First-principles data

- C12H10BiI3N2 [P-1]: r²SCAN+rVV10 C44 4.8 GPa, C55 3.4 GPa, C66 35.7 GPa, C14 -0.4 GPa, C15 -1.4 GPa, C16 33.8 GPa
- SrTi3(BO3)4 [C2]: r²SCAN+U C46 -4.7 GPa
- ScInTe3 [Cmc21]: r²SCAN+rVV10 C44 5.3 GPa, C55 20.5 GPa, C66 14.0 GPa
- Sc2HfZr6 [C2/m]: r2SCAN C11 150 GPa, C12 54.7 GPa, C13 55.4 GPa, C22 150 GPa, C23 47.6 GPa, C33 148 GPa
- Mg2GeO4 [Imma]: r2SCAN C11 271 GPa, C12 60.3 GPa, C13 135 GPa, C22 327 GPa, C23 123 GPa, C33 240 GPa
- mcconnellite (CuCrO2): r²SCAN+U C11 243 GPa, C12 81.9 GPa, C13 134 GPa, C33 495 GPa, C44 31.9 GPa, C14 -3.8 GPa; vs lab value: C11 242 GPa (experimental value quoted from Aktas et al.), C33 470 GPa (experimental value quoted from Aktas et al.)
- ScZrSb2 [R-3m]: r²SCAN+rVV10 C11 142 GPa, C12 44.1 GPa, C13 68.8 GPa, C33 121 GPa, C44 69.6 GPa, C14 30.8 GPa
- MnV(PO4)2 [P2_1/m]: r²SCAN+U C11 125 GPa, C12 2.8 GPa, C13 55.7 GPa, C22 105 GPa, C23 -0.1 GPa, C33 149 GPa
- La3Ir2Pd2Si4 [Immm]: r2SCAN C44 55.4 GPa, C55 50.2 GPa, C66 73.5 GPa
- ordered ScSb0.2As0.8 [I4/m]: r2SCAN C11 180 GPa, C12 47.6 GPa, C13 33.0 GPa, C33 189 GPa, C44 42.5 GPa, C66 56.6 GPa
- RbLiCrO4 [P6_3]: r2SCAN C11 46.4 GPa, C12 22.9 GPa, C13 22.6 GPa, C33 68.6 GPa, C44 21.0 GPa
- La6AlBi [P4/mmm]: r2SCAN C11 57.3 GPa, C12 35.2 GPa, C13 31.5 GPa, C33 61.8 GPa, C44 28.2 GPa, C66 27.3 GPa
- SrMg4Ag [Pmma]: r2SCAN C44 27.3 GPa, C55 18.6 GPa, C66 36.6 GPa
- Cu(SCN)2 [P-1]: r²SCAN+rVV10 C44 4.4 GPa, C55 8.5 GPa, C66 14.6 GPa, C14 -1.0 GPa, C15 -0.8 GPa, C16 4.1 GPa
- Y2Pt3AgSi4 [P-4m2]: r2SCAN C11 233 GPa, C12 89.9 GPa, C13 128 GPa, C33 230 GPa, C44 65.9 GPa, C66 44.0 GPa
- ordered CuIn0.5Ga1.5 [P-4m2]: r2SCAN C11 135 GPa, C12 51.2 GPa, C13 66.2 GPa, C33 119 GPa, C44 38.3 GPa, C66 25.4 GPa